We ran r²SCAN on Cu₇AuAl₁₆ in Fm3̄m, #225 and found that its room-temperature resistivity is 6.1 μΩ-cm.

When delafossite CuRhO2 in R-3m (temperature: 600, bands: hse06, carriers: holes, doping: 21) is calculated with r2SCAN's bands fitted to HSE06's (with spin-orbit coupling), the bandgap of the input band structure (HSE06 with SOC) is 2.26 eV.

We ran r²SCAN on Sr2CaTi3Pd6Sb6 in Fdd2 (temperature: 300) and found that its c-axis lattice thermal conductivity at 300 K from the Boltzmann transport equation with r2SCAN is 1.63 W m-1 K-1.

We ran r2SCAN+U on Nb₂VO₄ in Pbcn, #60 and found that its mean atomic volume is 11.5 A^3/atom.

We ran HSE06+D3 on phosphorus trifluoride in Cm, #8 and found that its mean atomic volume is 18.1 A^3/atom.

When AlHfTaO₆ in P2₁/c, #14 is calculated with HSE06, the calculated bandgap is 5.02 eV.

When TiTc₃ in Fm3̄m, #225 (spin-orbit: if heavy) is calculated with anisotropic Eliashberg theory in r2SCAN, the anisotropic Eliashberg Tc with the r2SCAN functional (incl. SOC correction, if any) is 11.6 K.

When Mg₃CdSb₈ in C222, #21 is calculated with r2SCAN+rVV10, the compression modulus is 35 GPa.

When Sb₂TeS₂ in Pnma, #62 is calculated with r2SCAN+rVV10, the shear modulus of elasticity is 11 GPa and the Young's modulus E is 28 GPa.

When NdMn2Ge2 in I4/mmm is calculated with r²SCAN (remark: 4f moments left out), the site magnetic moment (max.) is 3.64 μ_B, the volume magnetization μ0M is 0.00 T, the magnitude of the spin polarisation P at the Fermi energy is 0.00 % and the lowest energy among non-FM spin configurations, referenced to FM is -76 meV per magnetic atom. As measured, it has an ordered moment of 2.7 μB (for Mn, 2 K, neutron diffraction) and a saturation moment per atom of 1.2 μB (ThCr2Si2 type, powder, 4.2 K, at 20 kOe, Faraday method).

When spinel magnesium indium oxide (temperature: 300) is calculated with Boltzmann equation in r2SCAN, the lattice thermal conductivity (κxx + κyy + κzz)/3 at 300 K (r2SCAN, BTE) is 24.69 W m-1 K-1, the smallest principal value of the lattice thermal conductivity tensor at 300 K calculated with the r²SCAN functional is 24.7 W m-1 K-1, the max-to-min anisotropy ratio of the phonon thermal conductivity at 300 K from r²SCAN BTE calculations is 1.00, the mean relative spectral width of the phonon modes at 300 K from Boltzmann transport theory at the r²SCAN level is 1.24 % and the wave-like tunneling fraction of the lattice thermal conductivity at 300 K from the Boltzmann transport equation with r2SCAN is 2.17 %.

When MgRu₂Ir₃ in P4/mmm, #123 is calculated with r²SCAN, the calculated bandgap is 0.00 eV.

We ran r²SCAN on RuAsTe in P2₁/c, #14 and found that its ρ is 8.43 g cm⁻³, its decomposition energy ΔEd (compound minus competing phases) is -50 meV per atom and its cohesive energy (E_coh) is 4.29 eV per atom. When it is measured, the density is 8.58 g/cm³ (arsenopyrite type, 298 K, X-ray density).

We ran r²SCAN on MgCd₂ZnSb₄ in P2₁, #4 (temperature: 600, carriers: electrons, doping: 19) and found that its AMSET electron mobility along the second-best axis at 600 K is 149 cm² V⁻¹ s⁻¹, its ratio of POP to total scattering rate for electrons in the pristine crystal at T = 600 K is 93 %, its intrinsic electron–polar-phonon scattering rate at 600 K is 41.1 per ps, its AMSET-calculated mobility at 600 K for an electron concentration of 10¹⁹ cm⁻³ is 129 cm² V⁻¹ s⁻¹, its electrical conductivity at an electron concentration of 10¹⁹ cm⁻³ and 600 K (AMSET) is 207 S/cm and its peak n-type thermoelectric power factor S²σ at 600 K along the most favorable axis, from AMSET is 68.0 μW/(cm K²).

When a (110) slab of CoAsTe in P2₁3, #198 (non-spin-polarized) is calculated with r²SCAN, the surface energy per unit area is 1.15 J m-2.

We ran r2SCAN+rVV10 on Mo2SiSe2S4 in P-3m1 (temperature: 500) and found that its c-axis lattice thermal conductivity at 500 K from the Boltzmann transport equation with r2SCAN is 0.73 W m-1 K-1.